DFT results

praseodymium(III) nitride [P6_3/mmc] by DFT-PBE => cell volume per atom 20.8 Å^3/atom; vs measured: PrN (Fm-3m): volume = 17.07 Å³/atom (diffraction)
La2Fe2P2N [C2/m] by DFT-r2SCAN => cell volume per atom 17.5 Å^3/atom
MnTiF7 [Imma] by r2SCAN+U => cell volume per atom 14.4 Å^3/atom
Cs2MnI4 [P2_1/m] by r2SCAN+U+rVV10 => cell volume per atom 46.4 Å^3/atom
Tb2Pd7Au7 [P222] by DFT-r2SCAN => cell volume per atom 17.2 Å^3/atom
strontium metatantalate [P-31m] by DFT-PBE => cell volume per atom 14.8 Å^3/atom; vs measured: SrTa2O6 (Pnma): volume = 13.12 Å³/atom (diffraction)
MnIBr [Pmn2_1] by DFT-r2SCAN => cell volume per atom 30.0 Å^3/atom
CuVF6 [P-1] by r2SCAN+U => cell volume per atom 12.3 Å^3/atom
Ba2CeO4 [Imma] by DFT-r2SCAN => cell volume per atom 20.9 Å^3/atom
NiZr2S4 [Pm] by DFT-r2SCAN => cell volume per atom 19.4 Å^3/atom
Zr3Bi [Pm-3m] by DFT-PBE => cell volume per atom 23.1 Å^3/atom
Sr2Co2O5 [Cc] by DFT-r2SCAN => cell volume per atom 13.3 Å^3/atom; vs measured: Sr2Co2O5 (Ima2): volume = 13.36 Å³/atom (diffraction)
URuSi [Pnma] by DFT-r2SCAN => cell volume per atom 17.2 Å^3/atom
CaCo2B2 [P6_222] by DFT-r2SCAN => cell volume per atom 11.9 Å^3/atom
Co3SbN [Fd-3m] by DFT-PBEsol => cell volume per atom 12.0 Å^3/atom
PSI3 [P2_1/m] by optB86b-vdW => cell volume per atom 39.2 Å^3/atom
La2AlGe2 [Cmcm] by DFT (LDA) => cell volume per atom 23.7 Å^3/atom
LiOH·H2O [C2/m] by r2SCAN+rVV10 => cell volume per atom 7.3 Å^3/atom; vs measured: volume = 7.59 Å³/atom (diffraction)
NiCrS2 [P-3m1] by DFT-r2SCAN => cell volume per atom 14.5 Å^3/atom
CsAuCl3 [Pm-3m] by r2SCAN+rVV10 => cell volume per atom 26.6 Å^3/atom; vs measured: CsAuCl3 (Fm-3m): volume = 28.61 Å³/atom (diffraction)
Ag2BeI4 [I-42m] by r2SCAN+rVV10 => cell volume per atom 33.9 Å^3/atom
MnMoF5 [C2/c] by r2SCAN+U => cell volume per atom 18.1 Å^3/atom
Sr3I2Cl4 [P-3m1] by r2SCAN+rVV10 => cell volume per atom 33.9 Å^3/atom
TiPtGa [P6_3/mmc] by DFT-r2SCAN => cell volume per atom 15.3 Å^3/atom